First-principles data

* MnS (Fm-3m): HSEsol (remark: not the ground state) largest atomic spin magnetic moment 4.477 μ_B; vs experiment: ordered moment 4.54 μB (for Mn, at 4.2 K, by neutron diffraction)
* TaNbFe₄Al₂(112̄0) slab (R3̄m), 10.4 Å slab: DFT-PBE (remark: doubtful) surface energy σ 2.74 J m⁻²
* LiNiP, (100) film, about 8 Å thick (on the ordered crystal's own axes): DFT-PBEsol vacuum work function 4.42 eV
* cesium (Im3̄m): WC density of states N(E) averaged over approximately EF ± 0.4 eV 1.183 states/eV per atom
* CoNiSi₄ (Pmmn), neutral Co antisite on the Ni site, 24-atom simulation cell, with respect to the elemental phases: DFT-PBEsol defect formation energy -0.31 eV
* CaZn2Si2 (Imm2), (100) surface, 4.1 Å film: DFT-PBE calculated energy band gap 0.00 eV
* GaAlAsP (Pm): DFT (LDA) (remark: doubtful: it includes the strain energy of another functional's geometry) mixing energy relative to GaAlAs₂ and GaAlP₂ in the Pmn21 structure 6.817 meV per atom
* SnPb₃F₈ (Pm3̄m): PET-MAD-S 1.6 (machine-learned potential) G_VRH 23.64 GPa, VRH Young's modulus 64.17 GPa, Γ-point frequency of the computational cell's topmost phonon branch 320.0 cm^-1, Poisson's ratio from the Hill-averaged bulk and shear moduli 0.357, longitudinal wave velocity of the polycrystalline aggregate 3.840 km/s, speed of sound (shear waves, polycrystal) 1.809 km/s
* TiRuGe(001) slab (P4/nmm), 6.1 Å slab: revPBE surface energy σ 0.84 J m⁻²
* GeSi₃C₄ (P4̄3m): PET-MAD-S 1.6 (machine-learned potential) average volume per atom 10.7 A^3/atom
* Ag₂CuSn(100) slab (Pmn2₁), 4.6 Å slab: DFT-PBEsol average nearest-neighbor distance 2.739 Å, film thickness (nucleus to nucleus) 2.476 Å, shortest nearest-neighbor distance 2.715 Å
* Fe₂CoNi (I4̄m2): PET-OMat-S (machine-learned potential) (remark: without LO-TO splitting) top zone-centre optical mode 296 cm^-1
* Bi₅SbNi₆ (R32): DFT-PBEsol calculated energy band gap 0.00 eV
* MnFeTe2 (P-4m2): DFT (LDA) total magnetic moment per atom 0.99 μB per atom
* zinc-blende ZnS(110) slab (F4̄3m), 5.7 Å slab: RPBE surface energy σ 0.45 J m⁻²
* In₅AlP₆ (P4̄m2), neutral missing P atom (site 2 of 3), periodic cell with 24 atoms: DFT-PBE (remark: doubtful: the moment doesn't fit the electron count, so bands are partly filled on this k-mesh) total magnetic moment per cell 0.846 μ_B, largest atomic spin magnetic moment 0.132 μ_B
* Hg₂Zn₄S₅Se (Cm), neutral missing Zn atom (site 1 of 4), 36-atom simulation cell, with respect to the elemental phases: SevenNet-l3i5+D3(BJ) (machine-learned potential) defect formation energy 2.53 eV
* GeBi2Te4 (R-3m): DFT-HSE06 calculated energy band gap 0.88 eV; vs experiment: band gap 0.18 eV
* Cd₅SSe₄(100) slab (Imm2), 8.7 Å slab: DFT-r2SCAN average nearest-neighbor distance 2.562 Å, film thickness (nucleus to nucleus) 6.930 Å, shortest nearest-neighbor distance 2.477 Å
* SnPtS₂Se₂ (C2/m): DFT (LDA) (remark: doubtful) density of states N(E) averaged over approximately EF ± 0.2 eV 0.070 states/eV per atom
* W3MoS2Se6 (Pm), neutral W vacancy (site 1 of 3), 24-atom cell, from the pure elements: r2SCAN+rVV10 (remark: doubtful: it includes the strain energy of another functional's geometry) defect formation energy 5.05 eV
* TiSi2O6 (C2), P substituting for O (site 3 of 3), 1 in 24: DFT-r2SCAN total magnetic moment per cell 1 μ_B, largest atomic spin magnetic moment 0.349 μ_B
* Rb₂Cs₂PCl (R3̄m), S substitutional on Cl, substitution level 1/4: DFT-PBE a-axis lattice constant 5.876 Å, c-axis lattice parameter 28.55 Å, average nearest-neighbor distance at the 8-coordinate dopant site 3.566 Å, relative change in volume per atom -1.803 %
* Zr₄CuAuSe₈ (F4̄3m): DFT-PBE (remark: doubtful: it includes the strain energy of another functional's geometry) mixing energy relative to Zr₂CuSe₄ and Zr₂AuSe₄ in the Fd3̄m structure 4.828 meV per atom